DFT results

CeAsS (P4/nmm, #129), (100) facet, thickness t = 5.9 Å | r²SCAN | workfunction: 4.2 eV
La2O3 (C2/m), N substituting for O (4-fold site), under -2.4% of biaxial strain in the (10-10) plane, 1 in 24 | r²SCAN (remark: doubtful: it includes the strain energy of another functional's geometry) | energy of substitution: 5.7 eV
ordered InSe$_{0.75}$S$_{0.25}$ (Cm, #8), freestanding sheet, 2 layers thick | LDA (remark: doubtful) | ionization energy: 5.9 eV
BiSbSeTe$_2$ (R3m, #160), freestanding sheet, 1-layer | HSEsol | calculated direct gap E$_g$,dir: 1.428 eV
4H-Cu (P63/mmc), (0001) surface, 14.5 Å film | GGA-PBEsol | surface energy: 1.6 J m⁻²; vs measured: Cu (Fm-3m): mean surface energy 1.67 J/m² (solid-vapour, used for boundary data at 1065 C)
NiPtGe$_2$ (P2$_1$/c, #14), (010) facet, thickness t = 11.9 Å | r²SCAN (remark: doubtful: it includes the strain energy of another functional's geometry) | surface energy: 1.1 J m⁻²
zinc monoxide (ZnO) (P4$_2$/mnm, #136) | GGA-PBE | atomic volume: 13 Å³/atom; vs measured: ZnO (P63mc): volume 11.80 Å³/atom (diffraction)
In2AlAs3 (Cm), Hg substituting for Al, 1 in 5 | GGA-PBE (remark: doubtful: it includes the strain energy of another functional's geometry) | energy of substitution: 1.7 eV
HfNb$_2$O$_6$ (P4$_2$/mnm, #136), (001) facet, thickness t = 17.9 Å | r²SCAN (remark: doubtful: the cells may differ in a second way, such as a distortion that only some of them made, so their differences needn't come from the stated change) | ionization energy: 4.2 eV
fergusonite yttrium orthoniobate, (110) facet, thickness t = 14.4 Å | GGA-PBE | ionization energy: 5.5 eV
GST225 (Ge$_2$Sb$_2$Te$_5$) (Cm, #8), (010) facet, thickness t = 12.0 Å | PBE+rVV10L (remark: doubtful: it includes the strain energy of another functional's geometry) | surface energy: 0.3 J m⁻²
palladium thiophosphate (Pd$_3$P$_2$S$_8$) (P$\bar{3}$m1, #164), freestanding sheet, 2 layers thick | vdW-DF | electron affinity (EA): 4.6 eV
WSeTe (R3m) | PBE0@PBE | calculated band gap E$_g$: 1.7 eV
Li$_7$NaB$_4$O$_{10}$ (P1, #1) | MACE-MPA-0 (machine-learned potential) | Debye characteristic temperature from elastic data: 548.1 K
FeNi$_3$ (Cmmm, #65), Cu atom occupying a Ni lattice site (CuNi) (next to 2 Fe and 10 Ni), x_Cu = 8.33% | GGA-PBEsol | lattice parameter a: 4.939 Å | cell parameter along the b axis: 6.991 Å | cell parameter along the c axis: 2.468 Å | average distance from the impurity site to the 12 nearest atoms: 2.483 Å | relative variation of the volume per atom: 0.513 %
AlGa$_3$As$_3$Sb (P3m1, #156), (11$\bar{2}$0) facet, thickness t = 6.2 Å | GGA-PBE | avg. NN distance r$_{NN}$: 2.498 Å | film thickness measured between the outermost atomic centers: 4.938 Å | min. internuclear distance: 2.447 Å
NbTi$_2$Hf$_2$N$_5$ (R3m, #160), Zr atom occupying a Hf lattice site (ZrHf) (site 1 of 2), x_Zr = 16.7% | GGA-PBEsol | average DOS within approximately ±0.4 eV of the Fermi level: 0.370 states/eV per atom
TiZnTe4 (P2/m, no. 10), neutral Ti vacancy, 24-atom cell, from the pure elements | PET-OMAD-S (machine-learned potential) | E$_{form}$: 2.7 eV
aluminum(III) oxide (Al$_2$O$_3$) (P3$_1$21, #152), (0001) facet, thickness t = 11.0 Å | GGA-PBEsol | electron affinity (EA): 3.5 eV; vs measured: Al2O3 (phase not stated): electron affinity 1 eV
Al$_3$Cu (C2/m, #12) | GGA-PBE | average DOS within approximately ±0.4 eV of the Fermi level: 0.349 states/eV per atom
InAlO3 (R3m), neutral In vacancy, 35-atom cell, from the pure elements | PBE+D3(BJ) (remark: doubtful: it includes the strain energy of another functional's geometry) | E$_{form}$: 8.1 eV
Ga$_2$InP$_2$Sb (P3m1, #156), (11$\bar{2}$0) facet, thickness t = 8.1 Å | revPBE | calculated band gap E$_g$: 0.9 eV
wurtzite MgO (P63mc) | r²SCAN | lattice parameter a: 3.285 Å | cell parameter along the c axis: 5.022 Å | density: 2.852 g/cm3 | avg. NN distance r$_{NN}$: 1.968 Å | min. internuclear distance: 1.968 Å; vs measured: MgO (periclase, Fm-3m): density 3.6 g/cm³ (specific gravity)
hcp yttrium (P6$_3$/mmc, #194), (11$\bar{2}$0) facet, thickness t = 7.2 Å | GGA-PBEsol | avg. NN distance r$_{NN}$: 3.396 Å | film thickness measured between the outermost atomic centers: 5.274 Å | min. internuclear distance: 3.358 Å
D022-Ga$_3$Ti, (100) facet, thickness t = 7.5 Å | LDA | workfunction: 4.6 eV
MoNbN$_2$ (Imm2, #44), S atom occupying a N lattice site (SN) (next to 4 Mo and 2 Nb), x_S = 25% | GGA-PBEsol | lattice parameter a: 3.003 Å | cell parameter along the b axis: 11.73 Å | cell parameter along the c axis: 5.209 Å | average distance from the impurity site to the 6 nearest atoms: 2.462 Å | relative variation of the volume per atom: 12.55 %
TiSiC2 (P3m1), (11-20) surface, 6.5 Å film | r²SCAN | calculated direct gap E$_g$,dir: 1.063 eV
Sn$_2$Ge$_2$H, freestanding sheet, Br substitution at the outermost H sites | HSE | calculated direct gap E$_g$,dir: 0.272 eV
ordered CsBr$_{0.5}$Cl$_{0.5}$ (R$\bar{3}$m, #166), (11$\bar{2}$0) facet, thickness t = 10.0 Å | HSE06@PBE | ionization energy: 6.2 eV
rutile chromium(IV) oxide, (100) facet, thickness t = 6.7 Å | GGA-PBE | average DOS within approximately ±0.2 eV of the Fermi level: 0.428 states/eV per atom | electron spin polarization in an energy window around E$_F$: 99.99 % | maximum spin magnetic moment on a single atom: 2.358 μ_B
ordered SnS$_{1.5}$Se$_{0.5}$ (Cm, #8) | GLLB-SC | calculated band gap E$_g$: 1.6 eV
chromium oxide bromide (CrOBr) (Pmmn, #59) | LDA | maximum spin magnetic moment on a single atom: 2.397 μ_B